Calculated properties

BeHg4S4Te in Imm2
functional: r²SCAN
volume: 25 Å³ per atom

NiPtW in I4mm
functional: HSEsol
calculated band gap: 0.0 eV

Ti5Ge in Cmmm
functional: HSE06
remark: doubtful: it includes the strain energy of another functional's geometry
ΔHf: -0.3 eV atom⁻¹

Nb5Pb3 in Cmmm
functional: PET-MAD-S 1.6 (machine-learned potential)
min. optical phonon freq. at Γ (imag. as negative): 50.07 cm^-1

GaO3Sb in Pcca
functional: GGA-PBEsol
min. optical phonon freq. at Γ (imag. as negative): -91.50 cm^-1
one-third of the trace of the high-frequency dielectric tensor: 5.274
static refractive index n(0) averaged over directions: 2.296

Cd3STe3Zn in Cm
functional: r²SCAN
remark: doubtful
one-third of the trace of the high-frequency dielectric tensor: 7.227
static refractive index n(0) averaged over directions: 2.688

Po3S4Se2 in P1
functional: HSE06+D3(BJ)
ΔHf: -0.1 eV atom⁻¹

tetradymite-type Sb2SeTe2 in R-3m, [1-100]–[0001] shear strain: +2.25%
functional: PET-OMAD-S+D3(BJ) (machine-learned potential)
total energy per atom referenced to zero strain: 1.565 meV atom⁻¹
shear stress: 0.765 GPa

Ge2Pd3Pt3Si in P-6
functional: PET-OMAD-S (machine-learned potential)
K0: 189 GPa

Al2C4TaTi5 in P3m1
functional: r²SCAN
D_calc: 5.672 g/cm^3
average distance from each atom to its closest neighbor: 2.238 Å
unit-cell parameter a: 3.079 Å
c-axis length: 18.63 Å
avg. NN distance at the Ta site (3 neighbors): 2.138 Å

AsCoPd in F-43m
functional: HSE06
remark: doubtful: a missing or small moment may come from starting with too little spin, or none
K0: 174 GPa

Ru4ZrGe3 in Im-3m
functional: r²SCAN
volume: 14 Å³ per atom

CaF6Si in Fm-3m
functional: r²SCAN-L
electron band mass: 0.64 m₀

CsCl-type RuV, biaxial ε∥ = -3%, (111) plane
functional: HSE06
calculated band gap: 0.0 eV
experimental value: unstrained RuV (CsCl type, Pm-3m): band gap 0 eV (a metal, no gap)

AgCuGa2Zr8 in P422
functional: HSE06
calculated band gap: 0.0 eV

T′-phase CuLa2O4, biaxial ε∥ = +3%, (110) plane
functional: HISS
remark: without LO-TO splitting
highest phonon wavenumber at q = 0 (without LO–TO splitting): 501 cm^-1
experimental value: unstrained CuLa2O4 (Cmce): highest zone-centre phonon 684 cm⁻¹ (10 K, infrared reflectance with Kramers-Kronig analysis)

AgGaO8Te2 in C2/m
functional: GGA-PBEsol
calculated band gap: 0.0 eV

ZrTi2S5Se in Cm
functional: r²SCAN
remark: doubtful: it includes the strain energy of another functional's geometry
ΔHf: -1.6 eV atom⁻¹

AuCuGa2Te4 in I-42m
functional: GGA-PBEsol
remark: without LO-TO splitting
highest phonon wavenumber at q = 0 (without LO–TO splitting): 213 cm^-1

Bi2O6PbTi in R3
functional: MS-PBEl
volume: 16 Å³ per atom

Ca4AsP11 in P1
functional: HSE06
min. optical phonon freq. at Γ (imag. as negative): 58.25 cm^-1

CsO2Tl in R-3m, -2.25% biaxial strain parallel to (0001), zero out-of-plane strain
functional: HSE06
calculated band gap: 2.4 eV

LiNa2Sb in F-43m
functional: optB88-vdW
K0: 26 GPa

Si5Sn in P3m1, biaxial ε∥ = +1.5%, (0001) plane
functional: mBEEF
volume: 23 Å³ per atom